Compound  Space group  Case  Method  Remark  Result  lab value
C$_3$Ru$_2$Ti$_5$  No. 166  neutral missing Ti atom (v$_{Ti}$) (site 1 of 3), 40-atom host supercell  r²SCAN  -  mean radial shift ⟨Δr⟩ of the defect's first neighbours (negative if inward) 0.093 angstrom; maximum host-atom displacement 0.095 angstrom  -
In3Ga2P5  Cm  Cd substituting for In (site 1 of 3), 1 in 9  LAK  -  computed largest energy gap near the Fermi level 1.847 eV; computed energy separation between the highest filled and lowest empty states 0.000 eV  -
Al$_2$Hf$_2$Ni$_3$Pd  No. 156  -  GGA-PBEsol  -  D(E) averaged from about 0.4 eV below to about 0.4 eV above E$_F$ 0.571 states/eV per atom  -
La$_2$Sn$_2$Sr  No. 127  substitutional Pb impurity at the Sn site (Pb$_{Sn}$), 1 of 12 replaced  GGA-PBEsol  -  D(E) averaged from about 0.4 eV below to about 0.4 eV above E$_F$ 0.815 states/eV per atom  -
Al$_3$Cu$_2$RhSc$_3$  No. 189  -  vdW-DF3-opt1  doubtful: it includes the strain energy of another functional's geometry  heat of formation -0.63 eV per atom  -
InS$_2$Sc  No. 166  (11$\bar{2}$0) face, thickness t = 7.4 Å  HSE  -  VBM depth below vacuum 5.06 eV  -
Al$_2$GaIn$_2$P$_3$S$_3$  No. 25  -  r²SCAN  -  bulk elastic modulus 51 GPa  -
CoNi$_5$S$_8$  No. 119  -  r²SCAN  -  lattice constant a 6.617 angstrom; unit-cell parameter c 9.358 angstrom  -
Zr2GaSb3  P-4m2  Pb substituting for Ga, 1 in 4  PET-MAD-S 1.6 (machine-learned potential)  -  energy of substitution 0.95 eV  -
GaS$_4$Se$_3$Ta$_4$Te  No. 160  -  HSE  -  mean atomic volume 22.0 Å^3/atom  -
Pt$_2$Se$_3$TaTe$_3$  No. 8  (010) face, thickness t = 3.8 Å  r²SCAN  -  D(E) averaged from about 0.2 eV below to about 0.2 eV above E$_F$ 0.657 states/eV per atom  -
Pb$_6$SSe$_6$Sn  No. 8  neutral missing Pb atom (v$_{Pb}$) (site 3 of 6), 42-atom supercell, elemental reference states  r²SCAN  -  E$_f$ 2.01 eV  -
As$_2$BiP$_2$Sb$_3$Sc$_8$  No. 12  -  PET-OMat-S (machine-learned potential)  -  heat of formation -1.10 eV per atom  -
copper aluminium diselenide  No. 5  -  optB88-vdW  -  mean atomic volume 22.2 Å^3/atom  CuAlSe2 (I-42d): volume 21.54 Å³/atom (diffraction)
chalcopyrite copper aluminum telluride  -  substitutional W impurity at the Cu site (W$_{Cu}$), 1 of 8 replaced  r²SCAN  -  total spin magnetic moment of the cell 1 μ_B; maximum site-projected spin moment 0.466 μ_B  -
Hf$_2$NTi  No. 71  (010) face, thickness t = 6.1 Å  MS0  doubtful: it includes the strain energy of another functional's geometry  surface energy per unit area 1.98 J/m^2  -
BaTiO3  Amm2  -  revPBE0  -  computed largest energy gap near the Fermi level 4.526 eV; computed energy separation between the highest filled and lowest empty states 4.526 eV  BaTiO3 (tetragonal, P4mm): band gap 3.2 eV
CdInPSe  R3m  -  MACE-MPA-0 (machine-learned potential)  -  bulk elastic modulus 52 GPa  -
In$_4$Rh  No. 123  (001) face, thickness t = 17.9 Å  DFT-LDA  doubtful: it includes the strain energy of another functional's geometry  surface energy per unit area 0.72 J/m^2  -
ordered BeMg$_{0.5}$Zn$_{0.5}$Ge$_2$N$_4$  No. 6  -  HSE  -  direction-averaged hole mass m$_h$ (harmonic mean) 0.851 m0; energy of mixing ΔE$_{mix}$ (reference states: BeZnGe$_2$N$_4$ and BeMgGe$_2$N$_4$, both in space group Ama2) 0.087 meV atom⁻¹  -
Ta4Ga2N  Pbam  (100) surface, 7.2 Å film  PET-MAD-S 1.6 (machine-learned potential)  -  surface energy per unit area 2.63 J/m^2  -
ordered SrZr$_{0.5}$Ti$_{0.5}$O$_3$  No. 12  -  TM  -  computed largest energy gap near the Fermi level 2.745 eV; computed energy separation between the highest filled and lowest empty states 2.745 eV  -
Al8As5Sb3  P1  Te substituting for Sb (site 3 of 3), 1 in 6  r²SCAN-L  -  computed largest energy gap near the Fermi level 1.391 eV; computed energy separation between the highest filled and lowest empty states 0.000 eV  -
MgScPt  -  (001) film, about 8 Å thick (on the ordered crystal's own axes)  GGA-PBEsol  -  electron work function 3.46 eV  -